Formula & Space group & Case & Theory & Remark & Result & lab value \\
\hline
Y₂SrTe₄ & P2/m & neutral vacant strontium site (Va_Sr), supercell of 28 atoms & TASK & - & calculated widest band gap in the vicinity of the Fermi level 2.102 eV; calculated gap between the highest occupied and lowest unoccupied levels 0.000 eV & - \\
MgGeN2 & P21/c & (010) surface, 9.8 Å film & r2SCAN & - & electron affinity χ 3.08 eV & - \\
SnNi₂Ti & Fm3̄m & - & r2SCAN+SOC & - & near-Fermi-level density of states (DOS, window half-width ≈ 0.4 eV) 0.615 states/eV per atom & - \\
HfGe & Fm-3m & (001) surface, 10.7 Å film & r2SCAN+SOC & - & calculated band-gap energy 0.00 eV & bulk HfGe (Pnma): band gap = 0 eV (metallic, no gap) \\
GaAlIn₂Zr₄ & P4/mmm & - & PBEsol & - & mean atomic volume 19.9 Å³ per atom & - \\
LiBeAs & P63mc & (11-20) surface, 5.8 Å film & HSE06 & - & calculated band-gap energy 1.13 eV & - \\
NdSF & P4/nmm & (100) surface, 3.9 Å film & PBEsol & - & γ_surf 0.58 J m⁻² & - \\
Sn₂Pt₂NbSc & Pmn2₁ & (1 0 0) surface plane, thickness t = 8.8 Å & HSEsol & - & calculated band-gap energy 0.18 eV & - \\
In2Al5P2As5 & Cm & - & HSE06 & - & calculated widest band gap in the vicinity of the Fermi level 1.685 eV; calculated gap between the highest occupied and lowest unoccupied levels 1.685 eV & - \\
Pr₂O₂Te & I4/mmm & (1 0 0) surface plane, thickness t = 4.0 Å & HSE06 & - & largest atomic spin magnetic moment 1.902 μ_B & - \\
Ir₂O₂F₃ & C2/c & (0 0 1) surface plane, thickness t = 10.8 Å & HSE06 & - & electron work function 6.16 eV & - \\
B1 NpTe & - & (1 1 0) surface plane, thickness t = 4.3 Å & PBEsol & - & near-Fermi-level density of states (DOS, window half-width ≈ 0.2 eV) 4.066 states/eV per atom; spin polarization P close to the Fermi level 99.83 %; largest atomic spin magnetic moment 4.142 μ_B & - \\
AgAu₂SrGe & Imm2 & (0 1 0) surface plane, thickness t = 9.0 Å & r2SCAN & - & electron work function 3.54 eV & - \\
Li3AcBi2 & P-3m1 & (11-20) surface, 9.5 Å film & HSE06 & - & average nearest-neighbour interatomic distance 2.886 Å; extent of the slab's atomic coordinates along the surface normal 7.294 Å; min. internuclear distance 2.750 Å & - \\
Al₃Pd₄La₂Si & P4̄m2 & neutral antisite aluminum on the lanthanum sublattice (Al_La), supercell size: 30 atoms, reference: pure elements & AM05 & doubtful: it includes the strain energy of another functional's geometry & defect formation energy 3.06 eV & - \\
SbSeCl & R-3m & sheet, 1 layer & PBEsol+D3(BJ) & doubtful & ionization potential (IP) 6.65 eV & - \\